DFT results

* orthorhombic Sr2CuO3 [Immm]: PBEsol+DMFT max. long-lived d moment (PM state) 0.145 μB, instantaneous d-shell moment (maximum over sites) 0.760 μB, quasiparticle mass enhancement factor m*/m_b 1.623
* HgCd2S2Te [P3m1]: Stillinger-Weber (force field) (remark: without LO-TO splitting) ω_max(Γ) 361 cm^-1
* SrCdCu4O6 [Pmm2], +3.6% biaxial strain in the (001) plane, other dimensions held: AM05+U D(E) averaged from about 0.4 eV below to about 0.4 eV above E_F 0.311 states/eV per atom
* FrTl2TaO4 [I-42m]: PET-MAD-S 1.6 (machine-learned potential) C44 0.38 GPa, Poisson's ratio (Voigt–Reuss–Hill average) 0.454
* trigonal HfMoSi2C4 [P3m1], +1% (0001) biaxial strain: DFT (r2SCAN) strain along the (0001) plane normal -0.543 %
* TiAuIn2 [P4/mmm], -3.6% uniaxial strain along [001]: WC D(E) averaged from about 0.2 eV below to about 0.2 eV above E_F 0.538 states/eV per atom, avg. Fermi velocity v_F 4.230 10⁵ m/s
* rhombohedral YLaAl2O6 [R-3]: DFT (LDA) (remark: doubtful: it includes the strain energy of another functional's geometry) heat of formation -3.54 eV atom⁻¹
* tetragonal BaPtZn2Si [I4mm]: DFT (PBEsol) calculated band-gap energy 0.00 eV
* monoclinic Sn2ZnO2Cl2 [C2/m]: r2SCAN+rVV10 heat of formation -1.45 eV atom⁻¹
* hexagonal LiIO3 [P63]: PET-OMat-S (machine-learned potential) mean atomic volume 13.9 Å3/atom [experiment: volume 13.44 Å³/atom (diffraction)]
* monoclinic Na2MgZrSe4 [P2/m]: MACE-MPA-0 (machine-learned potential) Hill shear modulus 24.84 GPa, Young's modulus (Voigt–Reuss–Hill average) 62.08 GPa, Poisson's ratio (Voigt–Reuss–Hill average) 0.249, speed of sound (longitudinal, polycrystalline) 4.214 km/s, transverse elastic wave velocity in the polycrystal 2.434 km/s, Θ_D (elastic) 280.3 K
* tetragonal PdAuIn2 [P4/mmm]: hybrid DFT (HSE06) D(E) averaged from about 0.2 eV below to about 0.2 eV above E_F 0.211 states/eV per atom, avg. Fermi velocity v_F 12.29 10⁵ m/s